Computed values

Within DFT (r2SCAN), Al$_{2}$HgSb$_{4}$Si in I$\bar{4}$2m is found to have a bulk modulus of 54 GPa. The (001) surface of Zr10Ir9AuGe2Sb8 in Cm was studied in r2SCAN+rVV10 (remark: may be polar), where its surface energy equals 1.98 J/m2. Within DFT (r2SCAN), MgTiTaN3 in P63mc is found to have a density of 8.18 g/cm³, an energy above competing phases of 11 meV/atom, a cohesive energy of 6.33 eV/atom and a states at Fermi level of 0.05 per eV per atom. brannerite-type magnesium metavanadate was studied in r2SCAN+U (remark: without LO-TO splitting), where its highest zone-center phonon equals 958 cm-1. In the lab, it shows a highest zone-centre phonon of 925 cm⁻¹ (powder, Raman). Within DFT (r2SCAN), the (101) surface of Na2W2O5N in P4/mmm is found to have a surface energy of 1.12 J/m2. Within Boltzmann transport with scattering in proportion to the density of states (r2SCAN's bands fitted to HSE06's, with spin-orbit coupling), HfMoTe2Se2 in P-3m1 (temperature: 300, bands: hse06) is found to have a Seebeck coefficient without doping at 300 K, with scattering in proportion to the density of states of -88 μV/K. C$_{12}$NSi$_{13}$ in R3 was studied in r2SCAN, for the best-conducting or the mean polarisation, where its energy of the lowest plasmon for the best-conducting or the mean polarisation equals 1.34 eV. Within phonons at Γ and the response to a field (r2SCAN), the strontium zinc arsenide SrZn$_{2}$As$_{2}$ in P$\bar{3}$m1 (temperature: 600, bands: hse06, carriers: electrons, doping: 19) is found to have a static permittivity, as AMSET was given it of 18.2 and a polar phonon's effective energy of 27 meV. Within strained cells' stresses (r2SCAN), BaMg2Bi2 in P-3m1 (temperature: 900, bands: hse06, carriers: holes, doping: 19) is found to have a longitudinal modulus, as AMSET was given it of 68 GPa. GeS$_{4}$Tl$_{2}$ in P2$_{1}$/c was studied in DFT (r2SCAN), where its electronic permittivity by r2SCAN equals 6.61. Within PBEsol, with HSE06's band energies, diamond cubic elemental silicon in Fd$\bar{3}$m is found to have an acoustic phonons' share of the holes' resistance, to the nearest 5% of 50 %, a momentum relaxation time of holes of 130 fs, a hole mobility from full matrix elements, along the best axis of 600 cm²/(V s), a size of the Seebeck coefficient with 10¹⁸ holes per cm³, by that model of 430 μV/K, a holes' density-of-states mass on HSE06's bands of 0.86 mₑ and a weighted hole mobility, the mobility times the density-of-states mass to the power 3/2 of 480 cm²/(V s). Hg4As3P5 in P1 (temperature: 300) was studied in r2SCAN+rVV10, where its mean lattice thermal conductivity with one isotope of each element at 300 K by the Boltzmann equation in r2SCAN equals 0.91 W/(m K), its share of the heat-carrying phonons' scattering that is by four-phonon collisions at 300 K by the Boltzmann equation in r2SCAN equals 21.5 % and its free path beyond which half of the heat is carried at 300 K by the Boltzmann equation in r2SCAN equals 57.1 nm. Within r2SCAN+rVV10, without spin-orbit coupling, averaged at 300 K, over all directions, Ga2GeTe in Pmc21 is found to have a mean hole mass of 0.66 mₑ. the yttrium gallium sulfide Y$_{4}$GaS$_{3}$ in R$\bar{3}$m was studied in DFT (PBEsol), where its bulk modulus equals 90 GPa. Within r2SCAN, Reuss's bound at 300 K, Hf2Rh5PtB in P4/mmm is found to have a Reuss bulk modulus at 300 K by r2SCAN of 235.6 GPa. CaAgWReO8 in P2/c was studied in DFT (r2SCAN), where its density equals 6.68 g/cm³, its energy above competing phases equals 8 meV/atom and its cohesive energy equals 5.74 eV/atom. Within PBEsol+U+V (U and V by linear response), the manganese titanium oxide MnTiO$_{4}$ in Cmmm (element: Mn) is found to have a largest moment of an atom by PBEsol+U+V of 2.80 μB. Within r2SCAN+rVV10, the sodium magnesium phosphide NaMgP$_{7}$ in P2$_{1}$3 is found to have a volume of 21.6 Å³/atom. Within DFT (r2SCAN), the (0001) facet of ordered Ge$_{0.75}$Si$_{0.25}$O$_{2}$ in P3$_{2}$ is found to have a surface energy of 1.22 J/m2. Within hybrid DFT (HSE06), BiHfPt$_{2}$ScSn in P$\bar{4}$m2 is found to have a calculated band gap of 0.93 eV. carborundum in Pbca (start: r²SCAN, carriers: holes) was studied in G₀W₀@r2SCAN, with spin-orbit coupling where it matters, averaged at 300 K, over all directions, where its mean hole mass by G0W0 equals 0.76 mₑ. In the lab, SiC (phase not stated) shows a hole mass of 1 m_e. the bismuth tin telluride Bi$_{2}$SnTe$_{4}$ in R$\bar{3}$m (temperature: 300) was studied in r2SCAN+rVV10, where its lattice thermal conductivity in its best direction at 300 K by the Boltzmann equation in r2SCAN equals 1.68 W/(m K), its mean lattice thermal conductivity with one isotope of each element at 300 K by the Boltzmann equation in r2SCAN equals 1.32 W/(m K), its share of the heat-carrying phonons' scattering that is by four-phonon collisions at 300 K by the Boltzmann equation in r2SCAN equals 9.0 %, its free path beyond which half of the heat is carried at 300 K by the Boltzmann equation in r2SCAN equals 26.1 nm, its lattice thermal conductivity along a at 300 K by the Boltzmann equation in r2SCAN equals 1.68 W/(m K) and its lattice thermal conductivity along b at 300 K by the Boltzmann equation in r2SCAN equals 1.68 W/(m K). As$_{3}$IrSi$_{3}$ in Cm was studied in r2SCAN, Reuss's bound at 300 K, where its Reuss bulk modulus at 300 K by r2SCAN equals 117.6 GPa. the scandium zirconium nitride Sc$_{21}$Zr$_{6}$N$_{26}$ in R$\bar{3}$m was studied in DFT (r2SCAN), where its formation energy equals -2.13 eV/atom.